First-principles data

crystal; space group; case; measured; theory; remark; result
Nb3Ta3PtAl; R3; +0.75% biaxial strain in the (0001) plane; -; LAK; -; D(E) averaged from about 0.2 eV below to about 0.2 eV above EF 1.087 states/eV per atom
MnVSi2; P21; -; -; WC; -; magnetic moment per atom 0.17 μB per atom
ordered Zr0.5Ti0.5S2; #166; -; -; PBEsol; -; heat of formation -1.20 eV/atom
cubic SrF2; -; P = 4 GPa; SrF2 (fluorite, Fm-3m) at ambient pressure: electronic permittivity 2.07; PBE; -; "lowest zone-center optical phonon frequency (negative if imaginary) 224.8 cm-1; direction-averaged optical dielectric constant 2.254"
Sr2ZrSnO6; #225; -; -; PBE; -; heat of formation -2.77 eV/atom
GeTaCSn; #156; P = 12 GPa; -; SCAN; -; D(E) averaged from about 0.2 eV below to about 0.2 eV above EF 0.593 states/eV per atom
Zn3SSeTe; P3m1; -3% biaxial strain in the (11-20) plane; -; PBE; -; "direction-averaged hole mass mh (harmonic mean) 0.270 m_e; strain energy per atom 14.87 meV/atom; half-trace of the in-plane stress tensor (compression negative) -3.058 GPa"
KBiRu2O6; #44; -1.5% uniaxial strain parallel to [001]; -; r2SCAN; -; theoretical VBM–CBM gap 0.00 eV
CaMnSb2; #139; -; -; PET-OMat-S (machine-learned potential); not the ground state; bulk modulus K 32 GPa
Ru2Al3; P63/mmc; -; -; PBE; -; D(E) averaged from about 0.2 eV below to about 0.2 eV above EF 0.495 states/eV per atom
GeSc2Se2Te2; #119; -1.6% (001) biaxial strain; -; PBE; -; atomic volume 25.9 A^3/atom
ordered LiTa0.5Nb0.5O3; #148; -; -; PBE; -; conduction-band effective mass 0.63 m_e
Ni2Cu3; C2/m; +1.5% biaxial strain in the (100) plane; -; PBE; -; atomic volume 11.6 A^3/atom
Cd2Sb2Te5; #164; -; -; PET-OMat-S+D3(BJ) (machine-learned potential); -; "G_Hill 19.90 GPa; aggregate Young's modulus Y (VRH) 52.09 GPa; elastic stiffness coefficient c11 80.20 GPa; elastic stiffness coefficient c12 31.28 GPa; elastic stiffness coefficient c13 35.34 GPa; elastic stiffness coefficient c33 51.89 GPa"
HfSSe; -; sheet; -; PBE; -; electron affinity χ 4.97 eV
Co2Ag2AlP; P3m1; -; -; SevenNet-l3i5 (machine-learned potential); -; "G_Hill 26.86 GPa; aggregate Young's modulus Y (VRH) 73.14 GPa; elastic stiffness coefficient c11 170.7 GPa; elastic stiffness coefficient c12 90.21 GPa; elastic stiffness coefficient c13 73.00 GPa; elastic stiffness coefficient c33 77.36 GPa"
ordered In0.5Ga1.5O3; #8; -; -; PBE; -; heat of formation -1.66 eV/atom
LiNbO3-type ZnTiO3; R3c; -; ZnTiO3 (R-3): band gap 3.06 eV; PBE0; -; theoretical VBM–CBM gap 5.20 eV
ordered W0.5Mo0.5SSe; #156; -; W0.5Mo0.5SSe (alloy, P63/mmc): optical gap 1.74 eV (nanostructure, UV-Vis absorbance); LDA; -; theoretical min. direct gap 1.479 eV
ordered Sn0.25Si0.75O2; #10; -; -; r2SCAN; -; conduction-band effective mass 0.45 m_e
SrPbRu2O6; #121; +0.5% (001) biaxial strain; -; MACE-MPA-0 (machine-learned potential); -; "strain energy per atom 0.272 meV/atom; half-trace of the in-plane stress tensor (compression negative) 0.677 GPa"
Fe5Co3Pt2; #123; -; -; LDA; -; "D(E) averaged from about 0.2 eV below to about 0.2 eV above EF 0.918 states/eV per atom; spin polarisation of the electronic states near the Fermi level -52.40 %; highest spin magnetic moment among all atomic sites 2.756 μB"
CuAu-I-type GaSb0.5As0.5; -; +1.6% biaxial strain parallel to (110), zero out-of-plane strain; unstrained GaSb0.5As0.5 (alloy, F-43m): band gap 0.81 eV; PBE; -; theoretical VBM–CBM gap 0.00 eV
SrAl2ZrO6; #44; -; -; PBE; doubtful: it includes the strain energy of another functional's geometry; heat of formation -3.02 eV/atom